Task: estimate the PET-MAD-S 1.6 (machine-learned potential) result for Al6GaN3As4 (R3m, #160).
Answer: enthalpy of formation -0.49 eV per atom

Task: estimate the HSE06 hybrid DFT result for Ga4ZnP4S (R3m, #160).
Answer: average electron effective mass 0.34 m0

Q: What does LDA (VWN) give for NiHfP (P63/mmc, #194)?
A: The density of states within about 0.2 eV of the Fermi energy is 0.533 states/eV per atom.

Q: What does r2SCAN meta-GGA give for Zr4CN (Cmmm, #65) (ε_biax = +1% in the (010) plane)?
A: The density of states within about 0.2 eV of the Fermi energy is 0.544 states/eV per atom, the ΔE vs. the undeformed cell is 3.697 meV atom⁻¹ and the half-trace of the in-plane stress tensor (compression negative) is 3.539 GPa.

Task: estimate the MACE-MPA-0 (machine-learned potential) result for CMo2 (P-3m1) (remark: without LO-TO splitting).
Answer: highest-frequency Γ mode without LO–TO splitting 463 cm-1

Q: What does r2SCAN meta-GGA give for 9R-BaSiO3?
A: The static dielectric constant κ is 23.5.
In experiments on BaSiO3 (P212121), the static permittivity is 11.1 (polycrystal, 92.4% dense, Hakki-Coleman resonator).

Q: What does r²SCAN+D3(BJ) give for Te4As3PI4 (P3m1, #156) (remark: doubtful)?
A: The average electron effective mass is 1.04 m0.

Task: estimate the HSE06 hybrid DFT result for MgCd5Se4Te2 (P3m1, #156).
Answer: calculated smallest direct gap 1.059 eV

Q: What does DFT (PBEsol) give for PbSc3 (P63/mmc, #194) (remark: without LO-TO splitting)?
A: The highest-frequency Γ mode without LO–TO splitting is 239 cm-1.

Task: estimate the MS2 result for AuGeAs (R3m, #160).
Answer: calculated smallest direct gap 1.360 eV

Q: What does r2SCAN meta-GGA give for Zn2Ge2P3Sb (C2, #5) (uniaxial strain ∥ [010]: -2.4%) (remark: without LO-TO splitting)?
A: The highest-frequency Γ mode without LO–TO splitting is 373 cm-1.

Q: What does HSE06 hybrid DFT give for Al3Ti4 (P6/mmm, #191) ([1-100], [0001] shear strain component = +3%) (remark: without LO-TO splitting)?
A: The highest-frequency Γ mode without LO–TO splitting is 502 cm-1.

Task: estimate the HSE06 hybrid DFT result for Sn4AuNi (P4/mmm, #123).
Answer: minimum optical phonon frequency ω_min at the Γ point (imaginary modes negative) 48.91 cm-1

Q: What does PET-MAD-S 1.6 (machine-learned potential) give for SnCd4Se5 (I4/mmm, #139) (uniaxial strain ∥ [110]: -2%) (remark: without LO-TO splitting)?
A: The highest-frequency Γ mode without LO–TO splitting is 162 cm-1.

Task: estimate the r²SCAN+D3(BJ)-ATM result for MgCs2I2Cl2 (I4/mmm, #139) (uniaxial strain ∥ [100]: -1.5%).
Answer: minimum optical phonon frequency ω_min at the Γ point (imaginary modes negative) 37.11 cm-1, direction-averaged optical dielectric constant 3.042 and direction-averaged n(0) 1.744

Task: estimate the HSE06 hybrid DFT result for Hf4SrBa3O12 (Amm2, #38) (ε_biax = +1.2% in the (001) plane).
Answer: calculated smallest direct gap 5.265 eV

Q: What does DFT (PBEsol) give for NaAlS2 (C2/c)?
A: The average electron effective mass is 0.27 m0.

Task: estimate the HSE06 hybrid DFT result for KHBr2 (R-3m, #166).
Answer: calculated energy gap 5.60 eV

Task: estimate the SevenNet-l3i5 (machine-learned potential) result for Hf2TaZr3N6 (R32).
Answer: enthalpy of formation -1.62 eV per atom

Task: estimate the HSE06 hybrid DFT result for HgPdZr4 (P4/mmm, #123).
Answer: enthalpy of formation -0.41 eV per atom

Q: What does HSE06 hybrid DFT give for InLiCs2Cl6 (P-3m1, #164)?
A: The calculated energy gap is 5.10 eV.

Q: What does HSE06+D3(BJ) give for Zn6Te5S (Cm, #8) (+2% biaxial (001) strain at constant perpendicular cell length)?
A: The minimum optical phonon frequency ω_min at the Γ point (imaginary modes negative) is 41.26 cm-1.

Q: What does HSE06 hybrid DFT give for AuRhSc2 (P4/mmm, #123)?
A: The enthalpy of formation is -1.02 eV per atom.

Q: What does DFT (PBEsol) give for V3CN2 (Immm, #71)?
A: The B0 is 332 GPa.